| Compound | Space group | System | Theory | Result | observed |
|---|---|---|---|---|---|
| Zr₅Mo₂Ge₂C₆ | P6₃/mmc, no. 194 | - | DFT-LDA | mean atomic volume 13.1 Å^3/atom | - |
| AsTe₃ | P1̄, no. 2 | - | r²SCAN+rVV10 | shear modulus μ 12 GPa; E 29 GPa | - |
| CaNb2Se4 | Pbcm | (010) surface | r²SCAN+rVV10 | valence band maximum below the vacuum level 1.60 eV | - |
| LiCu₄Ge | F4̄3m, no. 216 | - | DFT (PBEsol) | ρ_calc 7.15 g/cm^3; DOS at EF 0.50 per eV per atom | - |
| YScCu2 | Fm-3m | - | DFT (r2SCAN) | magnetization M 0.00 μ_B/atom | - |
| Ag2Ga2TeSe3 | C2 | - | r²SCAN+rVV10 | formation energy -0.45 eV/atom | - |
| yttrium(III) telluride (Y₂Te₃) | Fddd, no. 70 | (010) slab | the study of adsorption in HSE06 (starting from r²SCAN's structures) | O adsorption energy (HSE06) 0.50 eV; S adsorption energy (HSE06) -0.17 eV; oxygen adsorption energy minus sulfur adsorption energy with the HSE06 hybrid functional 0.67 eV | - |
| calcite-type aluminum orthoborate | R3̄c, no. 167 | - | DFT (r2SCAN) | mean atomic volume 7.9 Å^3/atom | volume = 7.91 Å³/atom (diffraction) |